DFT results

According to r2SCAN+U+rVV10, Sn$_{2}$MnI$_{6}$ (P$\bar{3}$1m) (remark: without LO-TO splitting) has a highest zone-center phonon of 153 cm⁻¹.
According to r²SCAN, V$_{2}$Mg$_{2}$SrO$_{8}$ (I4$_{1}$cd) (remark: without LO-TO splitting) has a highest zone-center phonon of 954 cm⁻¹.
According to r2SCAN+rVV10, AlHg$_{2}$AgTe$_{4}$ (I$\bar{4}$2m) (remark: without LO-TO splitting) has a highest zone-center phonon of 301 cm⁻¹.
At the r²SCAN level, NbCa$_{5}$N$_{5}$ (Cm) (remark: without LO-TO splitting) shows a highest zone-center phonon of 807 cm⁻¹.
According to r²SCAN, LaMo6S8 (R-3) (remark: without LO-TO splitting) has a highest zone-center phonon of 437 cm⁻¹.
At the r2SCAN+rVV10 level, C$_{3}$H$_{6}$LiO$_{7}$P (P$\bar{1}$) (remark: without LO-TO splitting) shows a highest zone-center phonon of 3644 cm⁻¹.
At the r2SCAN+U level, Ni2ScAsO6 (R3) (remark: without LO-TO splitting) shows a highest zone-center phonon of 729 cm⁻¹.
At the r²SCAN level, natrite (Na$_{2}$CO$_{3}$) (remark: has imaginary modes; without LO-TO splitting) shows a highest zone-center phonon of 1457 cm⁻¹. In the lab, Na2CO3 (C2/m) shows a highest zone-centre phonon of 1425 cm⁻¹ (film, 80 K, infrared absorption).
According to r²SCAN, Ba(SCN)Cl (P21/m) (remark: without LO-TO splitting) has a highest zone-center phonon of 2113 cm⁻¹.
At the r²SCAN level, ZnS (P63mc) (remark: without LO-TO splitting) shows a highest zone-center phonon of 342 cm⁻¹. In experiments on ZnS (F-43m), the highest zone-centre phonon is 277 cm⁻¹ (Raman scattering at room temperature).
According to r²SCAN, PtZnSr$_{3}$O$_{6}$ (R$\bar{3}$c) (remark: without LO-TO splitting) has a highest zone-center phonon of 634 cm⁻¹.
According to r²SCAN, OsSr$_{3}$O$_{6}$ (P$\bar{1}$) (remark: has imaginary modes; without LO-TO splitting) has a highest zone-center phonon of 768 cm⁻¹.
According to r²SCAN, CuBi$_{3}$Ba$_{4}$O$_{12}$ (Im$\bar{3}$m) (remark: has imaginary modes; without LO-TO splitting) has a highest zone-center phonon of 576 cm⁻¹.
According to r2SCAN+U, NiCrO(PO4) (C2/c) (remark: without LO-TO splitting) has a highest zone-center phonon of 1089 cm⁻¹.
According to r²SCAN, RuO$_{2}$F (Pnna) (remark: without LO-TO splitting) has a highest zone-center phonon of 694 cm⁻¹.
According to r²SCAN, AlScO$_{3}$ (P2$_{1}$/m) (remark: without LO-TO splitting) has a highest zone-center phonon of 812 cm⁻¹.